Crystal	Symmetry	Case	Method	Result	lab value
RePt2	I41/amd	-	DFT-PBEsol	DOS near E_F (about ±0.4 eV) 0.959 states/eV per atom	-
GaAs5	Cc	at 8 GPa	rev-vdW-DF2	DOS near E_F (about ±0.4 eV) 0.340 states/eV per atom	-
V2WN3	P3	+2% biaxial strain in the (0001) plane, other dimensions held	DFT (r2SCAN)	DOS near E_F (about ±0.4 eV) 0.649 states/eV per atom; elastic strain energy 17.17 meV per atom; average in-plane normal stress (+ tensile, − compressive) 13.76 GPa	-
Ir5Co	C2/m	spins parallel	BLYP	DOS near E_F (about ±0.4 eV) 1.296 states/eV per atom; spin polarization near the Fermi level 0.62 %; maximum site-projected spin moment 1.451 μ_B	-
Ti2NbNi3Cu3Al3	Imm2	at 10 GPa	vdW-DF-C09	DOS near E_F (about ±0.4 eV) 0.359 states/eV per atom	-
InYO2	Pmmm	-	DFT (r2SCAN)	DOS near E_F (about ±0.4 eV) 0.101 states/eV per atom	-
ScCo2Sn	P4/mmm	P4/mmm order with 67% unlike pairs	DFT (r2SCAN)	DOS near E_F (about ±0.4 eV) 0.328 states/eV per atom; spin polarization near the Fermi level 24.84 %; maximum site-projected spin moment 0.929 μ_B	ScCo2Sn (Fm-3m): ordered moment 0.55 μB (for Co, magnetization at 5 K)
zeta phase FeZn13	-	+2.4% biaxial strain in the (001) plane, other dimensions held	DFT (LDA)	DOS near E_F (about ±0.4 eV) 0.299 states/eV per atom	-
L12 YTl3	-	on the lattice of UTl3	r2SCAN+SOC	DOS near E_F (about ±0.4 eV) 0.478 states/eV per atom	-
Nb2SeS	Pmm2	Pmm2 order with 50% unlike pairs	GFN1-xTB (tight binding)	DOS near E_F (about ±0.4 eV) 1.816 states/eV per atom	-
Sc8Te3Se	Amm2	-	HISS	DOS near E_F (about ±0.4 eV) 0.638 states/eV per atom	-
PdPtNi2Si4	P1	P1 order with 33% unlike pairs	optB88-vdW	DOS near E_F (about ±0.4 eV) 0.310 states/eV per atom	-
Hf3Ti2S5Se5	Cm	-2% biaxial strain in the (010) plane	rVV10	DOS near E_F (about ±0.4 eV) 0.264 states/eV per atom; elastic strain energy 5.362 meV per atom; average in-plane normal stress (+ tensile, − compressive) -1.907 GPa	-
Mn4FeRu3Ni4Ga4	P-43m	-0.75% uniaxial strain along [111]	r2SCAN+rVV10	DOS near E_F (about ±0.4 eV) 0.511 states/eV per atom; spin polarization near the Fermi level 63.42 %; maximum site-projected spin moment 3.415 μ_B	-
Ba2Au6MgTl5	Pm	-	hybrid DFT (HSE06)	DOS near E_F (about ±0.4 eV) 0.366 states/eV per atom	-
La10Ag8ZnAu	I4/mmm	-	DFT (r2SCAN)	DOS near E_F (about ±0.4 eV) 0.968 states/eV per atom	-